First-principles data

formula & space group & system & method & remark & top zone-centre optical mode [cm^-1] & lab value \\
\hline
Bi$_4$Sn & I4/mmm & - & PET-OMAD-S (machine-learned potential) & without LO-TO splitting & 78 & - \\
ordered W$_{0.5}$Mo$_{0.5}$S$_2$ & P$\bar{6}$m2 & 6 GPa & PBE+D3(BJ) & without LO-TO splitting & 481 & - \\
rock-salt SiC & Fm$\bar{3}$m & (001)-plane biaxial strain: +3% & PET-OMat-S (machine-learned potential) & without LO-TO splitting & 542 & unstrained SiC (3-layer polytype, F-43m): highest zone-centre phonon = 795 cm⁻¹ (Raman) \\
PtRuGeSi & Pm & - & SevenNet-l3i5 (machine-learned potential) & without LO-TO splitting & 374 & - \\
HfTi$_5$Si$_6$ & Pmmm & - & PET-MAD-S 1.6 (machine-learned potential) & without LO-TO splitting & 389 & - \\
InTaCl$_8$ & P2 & - & PET-OMat-S+D3(BJ) (machine-learned potential) & without LO-TO splitting & 403 & - \\
AuSb$_2$ & Fm$\bar{3}$m & - & PET-MAD-S 1.6 (machine-learned potential) & without LO-TO splitting & 96 & - \\
ordered InP$_{0.2}$As$_{0.8}$ & I$\bar{4}$ & - & SevenNet-0 (machine-learned potential) & without LO-TO splitting & 282 & - \\
Al4P3As & P-4m2 & - & DFT (PBE) & without LO-TO splitting & 451 & - \\
MgCd$_5$S$_6$ & P3m1 & - & PET-OMAD-S+D3(BJ) (machine-learned potential) & without LO-TO splitting & 375 & - \\
2H-CuAlO$_2$ & P6$_3$/mmc & 10 GPa & DFT (PBEsol) & without LO-TO splitting & 880 & CuAlO2 (rhombohedral delafossite, R-3m) at ambient pressure: highest zone-centre phonon = 767.2 cm⁻¹ (Raman spectroscopy) \\
ZnSiN$_2$ & P$\bar{6}$m2 & - & SevenNet-0 (machine-learned potential) & without LO-TO splitting & 612 & - \\
AgLiS & Cmcm & - & MACE-MPA-0+D3(BJ) (machine-learned potential) & without LO-TO splitting & 391 & - \\
Sc$_5$YN$_6$ & C2/m & - & MACE-MPA-0 (machine-learned potential) & without LO-TO splitting & 645 & - \\
ordered GeS$_{0.5}$Se$_{1.5}$ & C2 & - & SevenNet-0 (machine-learned potential) & without LO-TO splitting & 328 & - \\
FeAu$_2$Ni & P4/mmm & - & EAM (force field) & without LO-TO splitting & 205 & - \\
GeBr$_2$ & - & 2D sheet & r2SCAN meta-GGA & without LO-TO splitting & 214 & - \\
trigonal Te & - & (0001)-plane biaxial strain: -1.5% & DFT-LDA & without LO-TO splitting & 123 & unstrained Te (P3221): highest zone-centre phonon = 141 cm⁻¹ (Raman at room temperature) \\
ordered Nb$_{0.5}$Ta$_{0.5}$Al$_3$ & C2/m & - & PET-OMAD-S (machine-learned potential) & without LO-TO splitting & 340 & - \\
hexagonal TaB$_2$ & - & (0001)-plane biaxial strain: +1.5% & LAK & without LO-TO splitting & 741 & - \\
Ba$_2$TiSnO$_6$ & Fm$\bar{3}$m & 6 GPa & DFT (PBEsol) & without LO-TO splitting & 789 & - \\
SnGeSi2O8 & Cmm2 & - & rigid-ion Morse (force field) & without LO-TO splitting & 985 & - \\
Zn6Bi3As & R-3m & - & PET-MAD-S 1.6 (machine-learned potential) & without LO-TO splitting & 180 & - \\
TeMoO$_6$ & P4mm & - & DFT (PBE) & without LO-TO splitting & 916 & - \\